{"formula": "YAl3N4", "sg": "Pm-3m", "xc": "PET-OMAD-S (machine-learned potential)", "E_f [eV atom⁻¹]": -1.08}
{"formula": "ordered Cd0.6Hg0.4S0.4Te0.6", "sg": "Cm, #8", "case": "biaxially strained by +3% in the (001) plane, cell otherwise fixed", "xc": "Stillinger-Weber (force field)", "strain energy per atom [meV/atom]": 17.98, "⟨σ∥⟩ (tension positive) [GPa]": 3.044}
{"formula": "scandium aluminum nitride (Sc2AlN3)", "sg": "I4/mmm, #139", "xc": "r2SCAN", "calculated smallest valence-to-conduction band gap at the same k-point [eV]": 0.822}
{"formula": "zinc-blende Si0.5Ge0.5", "case": "biaxial ε∥ = +1%, (001) plane", "xc": "PBE", "mean atomic volume [Å^3/atom]": 22.3}
{"formula": "lanthanum tantalum oxide (LaTaO4)", "sg": "Cmc21, #36", "xc": "PBE", "a [Å]": 3.972, "cell parameter along the b axis [Å]": 14.99, "c lattice constant [Å]": 5.665, "ρ_calc [g/cm^3]": 7.557, "mean nearest-neighbour (NN) spacing [Å]": 2.040, "expt.": "a = 3.946, b = 14.706, c = 5.664 Å (diffraction, on the paper's own axes)"}
{"formula": "NiAs-type AuSn", "xc": "PBE", "mean atomic volume [Å^3/atom]": 24.2, "expt.": "volume 22.35 Å³/atom (diffraction)"}
{"formula": "ordered Mg0.4Cd0.6Te", "sg": "R3m, #160", "xc": "revTPSS", "calculated band gap Eg [eV]": 1.37, "expt.": "Mg0.4Cd0.6Te (alloy, F-43m): band gap 2.35 eV (film, 5 K)"}
{"formula": "zinc-blende ZnO", "xc": "BLYP", "E_f [eV atom⁻¹]": -1.51, "expt.": "ZnO (P63mc): formation enthalpy -350.46 kJ/mol (single crystal, 298.15 K, calorimetry)"}
{"formula": "AgLiS", "sg": "Cmcm", "xc": "PET-OMat-S (machine-learned potential)", "remark": "doubtful: it relaxed to a cell whose proportions differ from the given one's by over 8%", "E_f [eV atom⁻¹]": -0.65}
{"formula": "SnBiSbTe4", "case": "2D sheet, +2% in-plane uniaxial strain perpendicular to the shortest lattice vector", "xc": "PBE", "VBM depth below vacuum [eV]": 5.06}
{"formula": "cubic PbHfO3", "sg": "Pm-3m, #221", "xc": "MS2", "CBM effective mass [m0]": 0.26}
{"formula": "ordered YIn0.5Ga0.5O3", "sg": "P-6m2, #187", "case": "uniaxial [1-100] strain of +1%", "xc": "PBEsol", "direction-averaged hole mass mh (harmonic mean) [m0]": 1.141, "strain energy per atom [meV/atom]": 0.577, "stress along the uniaxial loading direction (positive for tension) [GPa]": 1.508}
{"formula": "Na3AsS4", "sg": "P-43m, #215", "case": "with the lattice vectors of Na3TaS4", "xc": "PBEsol", "mean nearest-neighbour (NN) spacing [Å]": 2.418, "As-site bond length averaged over the 4 nearest neighbours [Å]": 2.183}
{"formula": "Ge2InSbTe5", "sg": "P-3m1, #164", "case": "P-3m1-ordered, unlike-pair fraction 33%", "xc": "LDA", "mean atomic volume [Å^3/atom]": 28.3}
{"formula": "Mg5HgSTe5", "sg": "Cm, #8", "xc": "PBE", "remark": "doubtful: it includes the strain energy of another functional's geometry", "E_f [eV atom⁻¹]": -0.82}
{"formula": "PbVO2S", "sg": "P4/mmm", "case": "at 3 GPa", "xc": "BLYP", "density of states N(E) averaged over approximately EF ± 0.2 eV [states/eV per atom]": 0.301, "spin polarization near EF [%]": 81.79, "maximum local spin moment [Bohr magnetons]": 1.056}
{"formula": "cadmium gallium oxide (Cd3Ga2O6)", "sg": "R3m, #160", "xc": "PBE", "remark": "doubtful: it includes the strain energy of another functional's geometry", "E_f [eV atom⁻¹]": -1.26}
{"formula": "sodium chromium cobalt oxide (Na3Cr2CoO6)", "sg": "C2/m, #12", "xc": "PBE+U", "E_f [eV atom⁻¹]": -2.03}
{"formula": "tetragonal TiH2", "case": "biaxial ε∥ = -0.8%, (001) plane", "xc": "r2SCAN", "wavenumber of the lowest-lying optical phonon at the Brillouin zone centre (negative if imaginary) [cm^-1]": 1096}
{"formula": "ordered ZnS0.5Se0.5", "sg": "P3m1, #156", "xc": "MS2", "CBM effective mass [m0]": 0.15}
{"formula": "ZrNbSi2", "sg": "Pmmm", "xc": "PBEsol", "mean atomic volume [Å^3/atom]": 16.4}
{"formula": "cadmium tin magnesium oxide (CdSnMgO3)", "sg": "Pmm2, #25", "xc": "revTPSS", "CBM effective mass [m0]": 0.38}
{"formula": "CuPt-ordered In0.5Al0.5P", "sg": "R3m, #160", "xc": "HSE06@PBE", "calculated band gap Eg [eV]": 2.06, "expt.": "In0.5Al0.5P (alloy, F-43m): smallest direct gap 2.69 eV (film, 5 K)"}
{"formula": "tetragonal SrTiO3", "sg": "I4/mcm, #140", "xc": "PBEsol", "E_f [eV atom⁻¹]": -3.26, "expt.": "SrTiO3 (Pm-3m): formation enthalpy -398.9 kcal/mol, or -3.46 eV/atom"}